## ZrIn2Se3 (P21/m, #11)
r2SCAN+rVV10 results
cell length a: 8.137 Å
b-axis length: 3.862 Å
c: 10.46 Å
D_calc: 5.686 g/cc
nearest-neighbor distance averaged over all atoms: 2.775 Å
angle between the a and c axes of the conventional cell: 97.78 deg

## Ni (R-3m, #166)
DFT-PBEsol results
cell length a: 2.447 Å
c: 18.06 Å
D_calc: 9.368 g/cc
nearest-neighbor distance averaged over all atoms: 2.447 Å
measured: Ni (fcc, Fm-3m): density = 8.9 g/cm³ (298 K)

## BeHg4Te5 (I-4), +2.4% biaxial strain in the (001) plane
DFT-r2SCAN results
cell length a: 10.31 Å
c: 6.204 Å
D_calc: 7.304 g/cc
nearest-neighbor distance averaged over all atoms: 2.667 Å
shortest Te–X distance (X in the first shell): 2.488 Å
longest Te bond length in the first coordination shell: 2.848 Å

## Mo2WSe4Te2 (P3m1, #156), +3.6% uniaxial strain along [11-20]
HSE06+D3 results
cell length a: 3.344 Å
c: 20.71 Å
D_calc: 7.674 g/cc
nearest-neighbor distance averaged over all atoms: 2.563 Å
shortest Te–X distance (X in the first shell): 2.661 Å
longest Te bond length in the first coordination shell: 2.687 Å

## C4H5F2NO2 (P21/c), at 3 GPa
r2SCAN+D3(BJ) results
cell length a: 8.868 Å
b-axis length: 4.912 Å
c: 10.10 Å
D_calc: 2.078 g/cc
nearest-neighbor distance averaged over all atoms: 1.176 Å
shortest C–X distance (X in the first shell): 1.082 Å
measured: C4H5F2NO2 (P21/c): a = 9.27, b = 5.338, c = 10.816 Å (single crystal, 293 K, single-crystal X-ray diffraction, on the paper's own axes)

## hexagonal FeGe
DFT-PBEsol results
cell length a: 4.900 Å
c: 3.979 Å
D_calc: 7.736 g/cc
nearest-neighbor distance averaged over all atoms: 2.443 Å
measured: a = 5.002, c = 4.055 Å

## Ca2CdPSb (Cmc21)
DFT-r2SCAN results
cell length a: 4.370 Å
b-axis length: 16.31 Å
c: 7.602 Å
D_calc: 4.234 g/cc
nearest-neighbor distance averaged over all atoms: 2.793 Å
shortest Ca–X distance (X in the first shell): 2.857 Å

## ZrLi2Rb2Te4 (C222, #21)
DFT-PBEsol results
cell length a: 6.585 Å
b-axis length: 14.39 Å
c: 6.571 Å
D_calc: 4.195 g/cc
nearest-neighbor distance averaged over all atoms: 2.983 Å

## CoGeO3 (R32, #155), no spin
DFT-r2SCAN results
cell length a: 4.913 Å
c: 13.38 Å
D_calc: 6.394 g/cc
nearest-neighbor distance averaged over all atoms: 1.924 Å

## NiCoSi (Pnma, #62), at 20 GPa
DFT-r2SCAN results
cell length a: 4.769 Å
b-axis length: 3.585 Å
c: 6.840 Å
D_calc: 8.278 g/cc
nearest-neighbor distance averaged over all atoms: 2.239 Å
shortest Co–X distance (X in the first shell): 2.246 Å
measured: NiCoSi (Pnma): a = 4.964 Å (powder, Guinier X-ray diffraction, on the paper's own axes)

## ordered CsRbAgP0.5As0.5 (Pm, #6)
DFT-r2SCAN results
cell length a: 6.529 Å
b-axis length: 6.279 Å
c: 6.965 Å
D_calc: 4.608 g/cc
nearest-neighbor distance averaged over all atoms: 3.040 Å
angle between the a and c axes of the conventional cell: 106.8 deg

## ilmenite-type ZnSiO3 (R-3), +3.6% uniaxial strain along [0001]
DFT-HSE06 results
cell length a: 4.729 Å
c: 14.33 Å
D_calc: 5.079 g/cc
nearest-neighbor distance averaged over all atoms: 1.817 Å
shortest Si–X distance (X in the first shell): 1.776 Å
longest Si bond length in the first coordination shell: 1.803 Å
measured: unstrained ZnSiO3 (ilmenite, R-3): a = 4.746, c = 13.757 Å, density = 5.253 g/cm³ (X-ray density, powder X-ray diffraction)

## NbMo2Pt2Al4 (C222), at 4 GPa
DFT-r2SCAN results
cell length a: 4.718 Å
b-axis length: 8.425 Å
c: 6.897 Å
D_calc: 9.484 g/cc
nearest-neighbor distance averaged over all atoms: 2.621 Å

## TiTa3C2Ge2 (P3m1, #156)
DFT-r2SCAN results
cell length a: 3.195 Å
c: 12.61 Å
D_calc: 11.32 g/cc
nearest-neighbor distance averaged over all atoms: 2.309 Å

## Al2CuTi2 (I4mm, #107), -1% biaxial strain in the (001) plane
DFT-r2SCAN results
cell length a: 2.819 Å
c: 18.69 Å
D_calc: 4.767 g/cc
nearest-neighbor distance averaged over all atoms: 2.673 Å
shortest Al–X distance (X in the first shell): 2.524 Å
longest Al bond length in the first coordination shell: 2.839 Å

## Pt5Yb (Cm, #8), +2% biaxial strain in the (001) plane
DFT-PBEsol results
cell length a: 9.213 Å
b-axis length: 5.357 Å
c: 5.183 Å
D_calc: 18.44 g/cc
nearest-neighbor distance averaged over all atoms: 2.704 Å
shortest Pt–X distance (X in the first shell): 2.595 Å

## paramelaconite (Cu4O3), -0.8% biaxial strain in the (110) plane
DFT-r2SCAN results
cell length a: 5.822 Å
c: 9.766 Å
D_calc: 6.064 g/cc
nearest-neighbor distance averaged over all atoms: 1.856 Å
shortest Cu–X distance (X in the first shell): 1.823 Å
longest Cu bond length in the first coordination shell: 1.981 Å
measured: unstrained Cu4O3 (paramelaconite, tetragonal, I41/amd): a = 5.84, c = 9.93 Å, density = 6.04 g/cm³

## ZnRh2Ba2 (R-3m, #166), +0.8% biaxial strain in the (10-10) plane
DFT-PBEsol results
cell length a: 4.428 Å
c: 28.49 Å
D_calc: 5.590 g/cc
nearest-neighbor distance averaged over all atoms: 2.699 Å
shortest Rh–X distance (X in the first shell): 2.580 Å
longest Rh bond length in the first coordination shell: 2.877 Å

## ordered ZnS0.5Se0.25Te0.25 (P3m1, #156)
DFT-r2SCAN results
cell length a: 3.985 Å
c: 26.18 Å
D_calc: 4.909 g/cc
nearest-neighbor distance averaged over all atoms: 2.394 Å

## Al2FeSr (P21/m, #11)
DFT-r2SCAN results
cell length a: 4.175 Å
b-axis length: 7.233 Å
c: 6.265 Å
D_calc: 3.675 g/cc
nearest-neighbor distance averaged over all atoms: 2.686 Å
angle between the a and c axes of the conventional cell: 109.4 deg

## UNCl (P4/nmm)
DFT-PBEsol results
cell length a: 3.815 Å
c: 6.970 Å
D_calc: 9.413 g/cc
nearest-neighbor distance averaged over all atoms: 2.505 Å
shortest Cl–X distance (X in the first shell): 3.060 Å
longest Cl bond length in the first coordination shell: 3.231 Å
measured: a = 3.979, c = 6.811 Å

## SrPbHf2O6 (Imm2)
DFT-r2SCAN results
cell length a: 5.791 Å
b-axis length: 8.128 Å
c: 5.821 Å
D_calc: 9.063 g/cc
nearest-neighbor distance averaged over all atoms: 2.169 Å

## SnPd5Te2 (I4/mmm, #139)
r2SCAN+D3(BJ) results
cell length a: 4.013 Å
c: 19.50 Å
D_calc: 9.586 g/cc
nearest-neighbor distance averaged over all atoms: 2.686 Å
shortest Sn–X distance (X in the first shell): 2.815 Å
longest Sn bond length in the first coordination shell: 2.837 Å

## gamma-GaSe
HSE06+D3 results
cell length a: 3.762 Å
c: 24.50 Å
D_calc: 4.932 g/cc
nearest-neighbor distance averaged over all atoms: 2.454 Å
shortest Se–X distance (X in the first shell): 2.458 Å
longest Se bond length in the first coordination shell: 2.459 Å
measured: a = 3.755, c = 23.92 Å (3-layer polytype); GaSe (phase not stated): density = 5.03 g/cm³ (298 K)